Computed values

According to r²SCAN, AsP3S12Zr2 in Pm, No. 6 has a static ε_r of 9.3. At the WC level, ordered Ta2.5Nb0.5Sb in P-4m2, No. 115 shows a N(E) within ~0.4 eV of E_F of 0.486 states/eV per atom. At the LDA level, the (110) surface of CrMnTe2 in P4/mmm, No. 123 (5.7 Å thick film) shows a N(E) within ~0.2 eV of E_F of 0.653 states/eV per atom, a spin polarization P close to the Fermi level of 17.39 % and a largest local spin magnetic moment μ_spin of 4.438 Bohr magnetons. At the PBE level, the (001) surface of MoSi6W2 in C2/m, No. 12 (8.9 Å thick film) shows an average nearest-neighbour interatomic distance of 2.532 Å, a vertical distance between the film's topmost and bottommost nuclei of 8.081 Å and a minimum interatomic distance of 2.454 Å. According to PBEsol, the (100) surface of Be2MgPb2S5 in C2/m, No. 12 (19.3 Å thick film) has an ionization energy of 5.39 eV. At the r²SCAN level, zinc-blende AlAs in F-43m shows an a-axis lattice constant of 5.677 Å, a volumetric mass density of 3.700 g/cm³, an average nearest-neighbour interatomic distance of 2.458 Å and a minimum interatomic distance of 2.458 Å. Experiment gives it a = 5.661 Å (powder, Debye-Scherrer X-ray diffraction) and a density of 3.76 g/cm³ (zincblende, calculated from lattice parameter). At the PBE+D3(BJ) level, a free-standing 2D crystal of In3SSe2 in Cm, No. 8 (layer count 2) shows a theoretical band-gap energy of 1.15 eV. At the HSE06 level, the (11-20) surface of Mg3STe2 in P-3m1 (6.0 Å film) shows an electron affinity χ of 4.20 eV. At the PBE+D3(BJ) level, molybdenum at the tungsten position (MoW) (site 4 of 4) in ordered WS1.75Te0.25 in P3m1, No. 156 (substituted fraction x = 1/12) shows an energy of substitution of -0.20 eV. At the r2SCAN+D3(BJ) level, phosphorus at the silicon position (PSi) (site 5 of 5) in C3Ge2Si5 in Cm, No. 8 (substituted fraction x = 1/15) (remark: doubtful: it includes the strain energy of another functional's geometry) shows an energy of substitution of 0.32 eV. According to PBEsol, In2Ni in I4/mcm, No. 140 has an a-axis lattice constant of 6.355 Å and a cell parameter along the c axis of 5.369 Å. According to PBEsol, the (110) surface of Cs2I6NaSc in Fm-3m, No. 225 (12.6 Å thick film) has an electron affinity χ of 3.70 eV. At the PBE level, AlGa5As6 in Cm shows a minimum interatomic distance of 2.483 Å. At the LDA level, a neutral Se vacancy (next to 3 Mo) in MoVS2Se2 in P3m1 (24-atom cell) shows a N(E) within ~0.4 eV of E_F of 0.513 states/eV per atom, a total spin moment m_s of the cell of 0.001 Bohr magnetons and a largest local spin magnetic moment μ_spin of 0.000 Bohr magnetons. At the PBE level, the (001) surface of LiNiO2 in I41/amd, No. 141 (6.3 Å thick film) shows a vacuum work function of 4.97 eV. According to PBE, the (11-20) surface of IrRh2 in P-3m1 (6.8 Å film) has a N(E) within ~0.2 eV of E_F of 1.738 states/eV per atom. At the PBE level, a (001) film of Au (about 12 Å thick, with In for the outermost Au) shows a vacuum work function of 4.30 eV. According to MACE-MPA-0+D3(BJ) (machine-learned potential), AlBiLaO6Sc in R3, No. 146 has a Voigt–Reuss–Hill shear modulus of 78.83 GPa, an isotropic Young's modulus in the Voigt–Reuss–Hill (VRH) scheme of 200.2 GPa, a C11 of 283.2 GPa, a C12 of 132.5 GPa, a C13 of 74.99 GPa and a C33 of 206.6 GPa. At the PBEsol level, silver at the platinum position (AgPt) (next to 8 Co and 4 Cu) in Co3Cu3Pt2 in P-4m2, No. 115 (25% Ag doping) shows a N(E) within ~0.4 eV of E_F of 1.009 states/eV per atom, a spin polarization P close to the Fermi level of -64.90 %, a total spin moment m_s of the cell of 11.21 Bohr magnetons and a largest local spin magnetic moment μ_spin of 1.714 Bohr magnetons. At the AM05 level, germanium at the gallium position (GeGa) (next to 1 N) in Ga2NP in P3m1, No. 156 (substituted fraction x = 1/18) shows a N(E) within ~0.4 eV of E_F of 0.061 states/eV per atom. According to PET-OMat-S+D3(BJ) (machine-learned potential), Sb2Se2Te in R3m, No. 160 has a formation energy of -0.24 eV per atom. According to r2SCAN+D4, the (100) surface of ordered Mg0.2Zn0.8O in C2/m, No. 12 (13.0 Å thick film) has an E_surf of 2.46 J m-2. According to rVV10, a free-standing 2D crystal of ordered Sc2Se0.5Te2.5 in Cm, No. 8 (layer count 2) has an ionization energy of 5.38 eV. According to WC, O4TiW in I-4m2, No. 119 has an atomic volume of 10.8 Å³ per atom.